Calculated properties

When orthorhombic ordered Sr0.5Ca0.5TiO3 in #63 is calculated with r²SCAN with independent particles and HSE06's gap, at 589 nm, the birefringence at 589 nm, if that lies below the direct gap is 0.028 and the refractive index at 589 nm, if that lies below the direct gap is 2.32.

When rhombohedral silver chromium disulfide (AgCrS2) in #160 is calculated with r²SCANh, the band gap by r2SCANh is 2.04 eV and the excess of the least direct gap over the band gap by r2SCANh is 0.45 eV.

We ran DFT-r2SCAN on trigonal H3 I1 Sr2 in #164 and found that its electronic permittivity by r2SCAN is 4.22.

When tetragonal Pb1 S2 Sr1 in #123 is calculated with DFT-HSE06, the calculated least direct gap is 1.39 eV and the calculated band gap with spin-orbit coupling is 0.66 eV.

When tetragonal ordered TlI1.5Br0.5 in #107 is calculated with DFT-r2SCAN, the electronic permittivity by r2SCAN is 6.16.

When cubic Au1 Bi1 Ti6 in #200 is calculated with DFT-r2SCAN, the volume is 17 Å³ per atom.

We ran r²SCAN+D4 on orthorhombic Cl2 O3 Te1 Zn2 in #56 and found that its volume is 19 Å³ per atom. In experiments on it, the volume is 19.34 Å³/atom (123 K, diffraction).

When BaCu2Ge2 in I4/mmm is calculated with DFT-PBEsol, the formation energy is -0.4 eV per atom.

We ran r²SCAN+rVV10 on γ-lead(II) orthovanadate and found that its hole mass in the heaviest direction is 3.24 mₑ, its holes' distance to the next band at their edge is 0.68 eV, its electrons' least distance to the next band, among the states near their edge is 0.00 eV, its holes' least distance to the next band, among the states near their edge is 0.38 eV, its distance from the electrons' edge to the other spin's is 0.00 eV and its distance from the holes' edge to the other spin's is 0.00 eV.

We ran r²SCAN+rVV10 on rhombohedral B1 Ba2 Cl1 N2 in #166 and found that its density is 4.03 g/cm³, its energy above competing phases is -11 meV/atom and its cohesive energy is 5.33 eV/atom. When B1 Ba2 Cl1 N2 (cubic) is measured, the density is 4.44 g/cm³ (173 K, calculated from X-ray cell).

We ran DFT-r2SCAN on BeTe in F-43m and found that its density-of-states mass of the electrons is 1.051 mₑ, its electron mass in the lightest direction is 0.37 mₑ, its electron mass in the heaviest direction is 0.37 mₑ, its electrons' distance to the next band at their edge is 0.65 eV, its density-of-states mass of the holes is 1.376 mₑ and its hole mass in the lightest direction is 0.407 mₑ.

When hexagonal Ni1 Si1 Y1 in #194 is calculated with DFT-r2SCAN, the share of sunlight that a flat surface absorbs is 37 %, the plasmonic quality −ε1/ε2 at 633 nm is 0.58, the reflectance at 633 nm is 64 %, the contrast of the reflectance between polarisations at 633 nm is 17 points and the ratio of the second-greatest to the greatest of the three principal plasma energies is 1.

We ran PET-OMat, quasi-harmonic to first order (on a structure that the potential relaxed and DFT didn't) on monoclinic Ca2 Cu2 Pd1 Zn4 in #12 and found that its mean linear thermal expansion at 300 K by a learned potential is 21.0 10⁻⁶/K and its mean Grüneisen parameter at 300 K by a learned potential is 1.79.

We ran DFT-r2SCAN on Ti3AlC in Pm-3m and found that its shear modulus is 109 GPa and its Young's modulus is 267 GPa. When it is measured, the shear modulus is 83.4 GPa (powder) and the Young's modulus is 208.9 GPa (powder).

We ran a learned potential, which relaxed it where DFT didn't on rhombohedral Ba1 Os1 Te2 in #166 and found that its volume, as a learned potential alone relaxes it is 26.99 Å³ per atom, its formation energy, as a learned potential alone relaxes it is -0.593 eV per atom and its energy above rivals, as a learned potential alone relaxes it is 519 meV per atom.

When TeSe2 in P-3m1 is calculated with optB86b-vdW, the volume is 27 Å³ per atom.

We ran r²SCAN+rVV10, for the best-conducting or the mean polarisation on CaC2-type yttrium dicarbide and found that its photon energy at which transitions between bands give an ε2 of 1 for the best-conducting or the mean polarisation is 4.03 eV and its energy of the lowest plasmon for the best-conducting or the mean polarisation is 3.38 eV.

When PbFCl-type strontium fluoride iodide is calculated with DFT-HSE06, the calculated band gap is 5.5 eV.

We ran DFT-r2SCAN on hexagonal B1 Si1 Y1 in #187 and found that its density is 4.69 g/cm³, its energy above competing phases is 26 meV/atom, its cohesive energy is 5.71 eV/atom and its states at Fermi level is 0.16 per eV per atom.

When hexagonal Ni2 Th1 Zn3 in #191 is calculated with DFT-r2SCAN, the density is 9.61 g/cm³, the energy above competing phases is -44 meV/atom, the cohesive energy is 3.67 eV/atom and the states at Fermi level is 0.73 per eV per atom.

When SrSbF in P4/nmm is calculated with r²SCAN, from the optical spectrum, the plasma energy of the free electrons is 5.83 eV.

When tetragonal Bi1 Br6 Cs2 In1 in #87 is calculated with r²SCAN+rVV10, the hole mass in the heaviest direction is 0.15 mₑ, the holes' distance to the next band at their edge is 2.73 eV, the electrons' least distance to the next band, among the states near their edge is 0.16 eV, the holes' least distance to the next band, among the states near their edge is 2.63 eV and the mean mass of the heavier carrier is 0.21 mₑ.

When monoclinic sodium metaantimonite (NaSbO2) in #15 is calculated with HSE06, on the structure from r²SCAN, the electronic permittivity in HSE06 is 3.91.

We ran HSE06+D3 on trigonal Br5 Cd3 I1 in #157 and found that its volume is 29 Å³ per atom.

We ran DFT-PBE on LiLuO2 in I41/amd and found that its electron mass in the lightest direction is 0.35 mₑ, its electron mass in the heaviest direction is 0.50 mₑ, its density-of-states mass of the electrons is 0.44 mₑ, its electrons' distance to the next band at their edge is 0.82 eV, its electrons' least distance to the next band, among the states near their edge is 0.76 eV and its hole mass in the lightest direction is 0.78 mₑ.

When Lu2Ir2Be in Immm is calculated with PBEsol, from the Fermi surface, the mean plasma frequency is 4.14 eV.

We ran r²SCAN+rVV10 on hexagonal K1 Mg3 Pt2 in #191 and found that its width of the hyperbolic range of photon energy is 0.00 eV, its chroma C* is 6, its lightness L* is 82, its redness a* is 0.00, its yellowness b* is 6 and its least plasma energy over polarisations is 3.31 eV.

We ran DFT-PBEsol on tetragonal niobium monohydride (NbH) in #119 and found that its phonon-limited resistivity at 300 K along the best direction is 8.43 μΩ cm, its ratio of the highest to the lowest resistivity by direction is 1.52, its phonon-limited resistivity at 77 K by Ziman's formula is 1.25 μΩ cm, its rise of the phonon-limited resistivity with temperature at 300 K is 0.38 % per K, its Drude lifetime of the electrons at 300 K is 16.2 fs and its plasma energy in PBEsol is 5.63 eV.

We ran DFT-r2SCAN on orthorhombic H2 O4 Rb1 Ta1 in #40 and found that its calculated band gap is 3.6 eV.

We ran r²SCAN, of the electrons alone, at long wavelengths on half-Heusler TiRhSb in F-43m and found that its birefringence is 0.000 and its refractive index is 4.148.

We ran r²SCAN+rVV10 on tetragonal Bi1 Li2 Sn1 in #123 and found that its share of sunlight that a flat surface absorbs is 15 %, its plasmonic quality −ε1/ε2 at 633 nm is 5.35 and its transmittance of daylight through a film 10 nm thick is 49 %.

When orthorhombic P2 S6 Sn1 in #43 is calculated with r²SCAN+rVV10, the formation energy is -0.3 eV per atom.